Calculated properties

Compound & Space group & System & Functional & Volume [Å³/atom] & observed \\
\hline
Mg6SSe5 & C2/m & - & r2SCAN & 20.0 & - \\
orthorhombic Ge$_2$Ta & Fddd & - & MS2 & 15.8 & Ge2Ta (P6222): volume 15.79 Å³/atom (diffraction) \\
tetragonal NbPt & P4/mmm & - & HSE06 & 16.0 & - \\
Zr2Mo2CN3 & Cmmm & - & r2SCAN & 11.3 & - \\
orthorhombic Mo$_3$Nb$_6$W & Amm2 & - & HSE06 & 16.8 & - \\
rhombohedral GeSi$_3$ & R3m & -1.6% biaxial strain in the (0001) plane & PBEsol & 20.1 & - \\
Zr5Ru3 & P4/mmm & -2.25% uniaxial strain along [110] & CHGNet 0.3.0 (machine-learned potential) & 19.3 & - \\
pyrochlore-type O$_7$Sc$_2$Si$_2$ & - & - & MACE-MPA-0 (machine-learned potential) & 9.4 & O7Sc2Si2 (C2/m): volume 11.47 Å³/atom (diffraction) \\
monoclinic AlLi$_2$O$_4$Rh & P2/m & - & PET-OMat-S (machine-learned potential) & 9.0 & - \\
trigonal SSe$_3$Te$_2$Zr$_3$ & P3m1 & - & r2SCAN+rVV10 & 26.9 & - \\
rhombohedral Al$_4$In$_3$P$_4$Sb$_3$ & R3m & - & PET-OMat-S (machine-learned potential) & 26.7 & - \\
monoclinic Mo$_4$W & C2/m & - & HSE03 & 15.5 & - \\
InAl2As3 & Imm2 & - & GFN1-xTB (tight binding) & 22.8 & - \\
PbSe2 & Pa-3 & -1.2% biaxial strain in the (111) plane & GFN1-xTB (tight binding) & 27.2 & - \\
ordered In0.5Al0.25Ga0.25Se & I-42m & - & HSE06 & 25.8 & - \\
ZrTa3Ge2 & Fmm2 & - & PET-OMat-S (machine-learned potential) & 17.7 & - \\
tetragonal KLiS & P4/nmm & - & PBEsol & 21.0 & - \\
Sc2NiBi & Amm2 & - & HSE06 & 21.0 & - \\
trigonal AsLi$_6$Sb & P$\bar{3}$m1 & 2 + 2 superlattice & PBEsol & 17.5 & - \\
hexagonal CK & P$\bar{6}$2m & - & PET-MAD-S 1.6 (machine-learned potential) & 23.9 & CK (C2/m): volume 32.07 Å³/atom (diffraction) \\
Na2MnI5Br & I4mm & - & r2SCAN & 39.2 & - \\
tetragonal BaCaSb & P4/nmm & - & HSE06 & 37.3 & - \\
trigonal MoSSe$_3$W & P3m1 & - & r2SCAN+D3(BJ) & 19.8 & - \\
rhombohedral BeMgTe$_4$Zn$_2$ & R3m & -0.8% biaxial strain in the (10-10) plane & MACE-MPA-0 (machine-learned potential) & 28.9 & - \\